Calculated properties

In3CuK2Se6 [C2/c, No. 15] by SCAN => volume 29 Å³/atom; vs expt.: volume = 28.88 Å³/atom (293 K, diffraction)
orthorhombic GeS [Pnma] by PBE => volume 22 Å³/atom; vs expt.: volume = 20.54 Å³/atom (diffraction)
trinickel boride [Pnma, No. 62] by LDA => volume 9 Å³/atom; vs expt.: volume = 9.48 Å³/atom (293 K, diffraction)
mercury(II) fluoride [Fm-3m, No. 225] by r2SCAN+rVV10 => volume 14 Å³/atom; vs expt.: volume = 14.17 Å³/atom (diffraction)
Pt2B [P63/mmc, No. 194] by vdW-DF2 => volume 14 Å³/atom
N6H24Sb4S3O12F12 [P3, No. 143] by HSEsol => volume 10 Å³/atom
NbSe3 [P21/m] by r2SCAN+D4 => volume 22 Å³/atom; vs expt.: volume = 21.24 Å³/atom (diffraction)
NbCuK2S4 [Fddd, No. 70] by PBEsol => volume 25 Å³/atom; vs expt.: volume = 26.50 Å³/atom (diffraction)
pyrophanite (MnTiO3) [R-3] by RPBE => volume 11 Å³/atom; vs expt.: volume = 10.89 Å³/atom (diffraction)
Ba2B6O13H4 [P21, No. 4] by optB88-vdW => volume 10 Å³/atom; vs expt.: volume = 9.86 Å³/atom (296 K, diffraction)
ScRh3 [Pm-3m] by LAK => volume 16 Å³/atom; vs expt.: volume = 14.83 Å³/atom (diffraction)
calcium titanium silicate [C2/c, No. 15] by BLYP => volume 12 Å³/atom; vs expt.: volume = 11.45 Å³/atom (diffraction)
thallium bismuth sulfide [R-3m, No. 166] by OFR2 => volume 26 Å³/atom; vs expt.: volume = 26.59 Å³/atom (295 K, diffraction)
YPtSb [F-43m] by HSE06+D3 => volume 22 Å³/atom; vs expt.: volume = 23.05 Å³/atom (diffraction)
Mn2Ti Laves phase by vdW-DF-cx => volume 12 Å³/atom; vs expt.: volume = 13.38 Å³/atom (diffraction)
cubic perovskite CsCaCl3 [Pm-3m] by HSE06 => volume 32 Å³/atom
BaMnO3 [P63mc] by optB88-vdW => volume 14 Å³/atom; vs expt.: BaMnO3 (P63/mmc): volume = 13.54 Å³/atom (diffraction)
Al2SiO6H2 [Pnma, No. 62] by HSE06 => volume 8 Å³/atom
cubic scandium(III) oxide by HSE06 => volume 12 Å³/atom; vs expt.: volume = 11.92 Å³/atom (diffraction)
bismuth zinc oxyborate [Pba2, No. 32] by PBE0 => volume 12 Å³/atom; vs expt.: volume = 12.13 Å³/atom (293 K, diffraction)
alpha-copper thiocyanate by PBE+D3 => volume 16 Å³/atom; vs expt.: volume = 16.53 Å³/atom (diffraction)
ZnWO4 [P2/c] by B3LYP => volume 11 Å³/atom; vs expt.: volume = 11.03 Å³/atom (diffraction)
A-type cerous oxide by BLYP => volume 16 Å³/atom; vs expt.: Ce2O3 (P321): volume = 15.80 Å³/atom (diffraction)
cubic vanadium monoxide by r2SCAN+D3 => volume 10 Å³/atom; vs expt.: volume = 8.74 Å³/atom (diffraction)
CuBaSeF [P4/nmm, No. 129] by AM05 => volume 20 Å³/atom
γ-caesium lead iodide by rVV10 (remark: it relaxed far from the starting structure) => volume 47 Å³/atom; vs expt.: volume = 47.46 Å³/atom (295 K, diffraction)
β-silver(I) telluride by r2SCAN+rVV10 => volume 22 Å³/atom; vs expt.: volume = 22.56 Å³/atom (297 K, diffraction)
sodium beta-alumina [P63/mmc, No. 194] by optB86b-vdW => volume 11 Å³/atom; vs expt.: volume = 10.53 Å³/atom (diffraction)
SnNiCu2 [Fm-3m, No. 225] by AM05 => volume 13 Å³/atom; vs expt.: volume = 13.26 Å³/atom (diffraction)
Ba4B11O20F [Cmc21, No. 36] by PBE => volume 13 Å³/atom; vs expt.: volume = 12.04 Å³/atom (296 K, diffraction)
Y2Mo4O15 [P21/c] by vdW-DF3-opt2 => volume 16 Å³/atom; vs expt.: volume = 15.79 Å³/atom (293 K, diffraction)
1T-zirconium diselenide [P-3m1, No. 164] by PBEsol => volume 25 Å³/atom